First-principles data

According to PBE, Lu1 O8 Sc1 Ta2 (space group P2, no. 3) (-1.5% [001] uniaxial strain) has an electron effective mass of 1.82 m_e.
In experiments on Pt1 Si1 (Pnma) at ambient pressure, the volume is 14.95 Å³/atom (diffraction). According to r2SCAN, Pt1 Si1 (space group F-43m, no. 216) (P = 12 GPa) has a volume of 18.1 Å³/atom.
According to r2SCAN, Co3 Cu2 (space group P3m1, no. 156) has a magnetic moment of 1.09 μB/atom.
At the PET-OMAD-S (machine-learned potential) level, C2 Mo1 Si1 (space group Ima2, no. 46) shows a shear modulus (Hill average) of 75.61 GPa, a Young's modulus (Hill average) of 203.1 GPa, a highest zone-centre vibration of the computed cell of 773.5 cm⁻¹ and an energy relative to the R3m order of 69.72 meV/atom.